First-principles data

In2GaSeS3 [P3m1], +4.5% uniaxial strain along [11-20], other dimensions held by r2SCAN+D3(BJ) -> calculated band-gap energy 0.00 eV
MgZn2O3 [P3m1, #156], P3m1 atomic arrangement with 17% mixed pairs by HSE06 -> calculated band-gap energy 2.93 eV [measured: MgZn2O3 (alloy, P63mc): band gap 3.99 eV (film, optical transmission)]
Se [Pbam, #55], under 1 GPa by PBE -> calculated band-gap energy 0.00 eV [measured: Se (P3121) at ambient pressure: band gap 1.8 eV (0 K)]
Ge2SSe [Pmn21], +0.8% biaxial strain in the (010) plane by rev-vdW-DF2 -> calculated band-gap energy 0.96 eV [measured: unstrained Ge2SSe (alloy, Pnma): band gap 1.38 eV (polarised absorption and photoreflectance)]
SrAsFeMnO6 [R3, #146] by PBE (remark: not the ground state; doubtful: the gap is so narrow that the bands may be crossed or inverted) -> calculated band-gap energy 0.12 eV
Hf2N2O [Cm], +6.75% shear strain between [010] and [100] by PBE0@PBE -> calculated band-gap energy 3.71 eV
NbMo3S8 [Imm2], -1.6% uniaxial strain along [100] by LDA -> calculated band-gap energy 0.00 eV
AlB4N5 [Cm] by HSE06@PBE -> calculated band-gap energy 3.51 eV
CdTe, ε_[111] = -1.5%, uniaxial by HSE06@PBE -> calculated band-gap energy 1.22 eV [measured: unstrained CdTe (F-43m): band gap 1.47 eV (300 K)]
Li2Ag3In3 [Cm, #8], (001) biaxial strain, ε = +1.5% by PBEsol -> calculated band-gap energy 0.00 eV
Zn2Ga3AlO8 [R-3m, #166], (0001) biaxial strain, ε = +0.75% by HSE06@PBE -> calculated band-gap energy 4.57 eV
SrZrO3 [Pnma] by rev-vdW-DF2 -> calculated band-gap energy 3.69 eV
W2S3Se [Pmm2, #25] by r2SCAN+rVV10 -> calculated band-gap energy 0.95 eV
moschelite (HgI) [I4/mmm], at 3 GPa by PBE0@PBE -> calculated band-gap energy 2.05 eV [measured: HgI (I4/mmm): band gap 2.37 eV (at 300 K, by optical absorption, on a single crystal)]
MgCd2ZnO4 [P3m1, #156] by HSE06 -> calculated band-gap energy 1.53 eV
Sc2Ga2AlN5 [I-4m2, #119] by PBEsol -> calculated band-gap energy 2.19 eV
Sr2SnNbO6 [P4/mmm], at 9 GPa by PBEsol -> calculated band-gap energy 0.00 eV
Tl2Al5 [C2/m, #12] by LDA -> calculated band-gap energy 0.00 eV
SnSi3O8 [C2, #5] by HSE06 -> calculated band-gap energy 5.41 eV
AlInN2 [C2/m] by PBE -> calculated band-gap energy 1.19 eV [measured: Al0.5In0.5N (alloy, wurtzite, P63mc): optical gap 2.56 eV (film, sputtered on sapphire, degenerate n-type 10^20-10^21 cm-3, Burstein-Moss shifted)]
paraelectric LiNbO3, (0001) biaxial strain, ε = -4.5% by HSE06@PBE -> calculated band-gap energy 4.59 eV [measured: unstrained LiNbO3 (R3c): optical gap 3.81 eV (optical absorption)]
ZrTiO4 [P21212], -1.5% biaxial strain in the (010) plane by HSE03 -> calculated band-gap energy 3.96 eV [measured: unstrained ZrTiO4 (alloy, Pbcn): band gap 3.65 eV (diffuse reflectance at room temperature)]
BiNiO3 [R3c, #161], ferromagnetic by RPBE -> calculated band-gap energy 0.00 eV [measured: BiNiO3 (triclinic distorted perovskite, P-1): band gap 1.1 eV (powder, soft X-ray emission and absorption)]
SnGe [P63mc, #186] by HSEsol (remark: doubtful: the step to a band edge, which was taken from another method's bands, may not hold here) -> calculated band-gap energy 0.00 eV